DFT results

1. tetragonal Ga2AlNAs2 in I-4m2: DFT (PBEsol) volumetric mass density 4.966 g cm⁻³, mean nearest-neighbour distance 2.247 Å, unit-cell edge length a 3.744 Å, lattice constant c 15.76 Å, mean bond length between the N site and its 4 nearest neighbours 2.097 Å
2. cubic strontium calcium oxide SrCa3O4 in Pm-3m: DFT (PBEsol) average volume per atom 14.5 Å3/atom
3. B2AlN3 in P3m1: DFT (PBEsol) elastic tensor component C33 781.2 GPa, elastic tensor component C44 143.2 GPa, Poisson's ratio from the Hill-averaged bulk and shear moduli 0.229, hardness (Vickers, empirical estimate) 28.72 GPa, aggregate compressional wave velocity V_P 12.62 km/s, polycrystalline transverse sound velocity 7.478 km/s
4. tetragonal scandium aluminum nitride Sc2AlN3 in I4/mmm: revPBE m_e* 0.23 m0
5. cubic potassium sodium scandium fluoride K2NaScF6 in Fm-3m, at the lattice parameters of K2NaAlF6: DFT (PBEsol) VRH shear modulus G 36.48 GPa, VRH-averaged elastic modulus E 95.45 GPa, elastic tensor component C11 173.1 GPa, elastic tensor component C12 38.00 GPa, elastic tensor component C44 23.52 GPa
6. SrGaSiH in P3m1: PET-OMAD-S (machine-learned potential) bulk modulus B_0 52 GPa
7. spinel MgGa2O4 in Fd-3m: GLLB-SC m_e* 0.35 m0
8. rock salt barium selenide in Fm-3m, (001) biaxial strain, ε = -1%: SevenNet-0+D3(BJ) (machine-learned potential) strain energy E_s 2.306 meV/atom, average in-plane normal stress (+ tensile, − compressive) -1.068 GPa
9. tetragonal CaSi2 (calcium disilicide) in I41/amd: PET-OMAD-S (machine-learned potential) formation energy per atom -0.43 eV atom⁻¹; vs measured: CaSi2 (6-layer polytype, R-3m): formation enthalpy -113.4 kJ/mol (powder, 298 K, Knudsen effusion mass spectrometry and microbalance)
10. cubic WSTe in F-43m, at the lattice parameters of ReSTe: HSE06 hybrid DFT computed bandgap 0.00 eV
11. B1 potassium chloride: DFT-LDA elastic tensor component C44 6.35 GPa, Poisson's ratio from the Hill-averaged bulk and shear moduli 0.294, aggregate compressional wave velocity V_P 4.301 km/s, polycrystalline transverse sound velocity 2.322 km/s, θ_D^el 254.7 K; vs measured: C44 6.42 GPa (sylvite, single crystal, bending and torsion), Poisson's ratio 0.259 (298.15 K), longitudinal speed of sound 3.915 km/s (NaCl structure, polycrystal, derived from elastic constants and density, VRH average), transverse speed of sound 2.178 km/s (NaCl structure, polycrystal, derived from elastic constants and density, VRH average), Debye temperature 230 K (low-temperature value)
12. tetragonal Ta-Co-Ni-Al compound TaCoNiAl in P4mm, at the lattice parameters of TaRuNiAl: DFT (PBEsol) computed bandgap 0.00 eV